DFT results

PET-OMAD-S (machine-learned potential) run on orthorhombic Y2GaSn2Bi in Amm2 (remark: without LO-TO splitting) finished: top zone-centre optical mode = 182 cm^-1
PBE run on rhombohedral MgSiN2 in R3m, (0001) in-plane biaxial strain of +3%, no out-of-plane cell relaxation (remark: without LO-TO splitting) finished: top zone-centre optical mode = 994 cm^-1 [experimental value: unstrained MgSiN2 (wurtzite-derived orthorhombic, Pna21): highest zone-centre phonon 1026 cm⁻¹ (powder, Raman)]
PET-OMat-S (machine-learned potential) run on orthorhombic ordered Si0.5Sn0.5 in Fmmm (remark: without LO-TO splitting) finished: top zone-centre optical mode = 404 cm^-1
PBEsol run on rhombohedral La2ScAlO6 in R-3 (remark: without LO-TO splitting) finished: top zone-centre optical mode = 720 cm^-1
PET-OMat-S (machine-learned potential) run on orthorhombic Ca2NiH4 in Cmmm (remark: without LO-TO splitting) finished: top zone-centre optical mode = 1466 cm^-1
MACE-MPA-0 (machine-learned potential) run on HgZn2O3 in P3m1 (remark: without LO-TO splitting) finished: top zone-centre optical mode = 548 cm^-1
PET-OMAD-S (machine-learned potential) run on Pb4C3Ge in P-4m2 (remark: without LO-TO splitting) finished: top zone-centre optical mode = 489 cm^-1
PET-OMat-S (machine-learned potential) run on hexagonal ordered Pd2Ge0.5Si0.5 in P-6m2 (remark: without LO-TO splitting) finished: top zone-centre optical mode = 288 cm^-1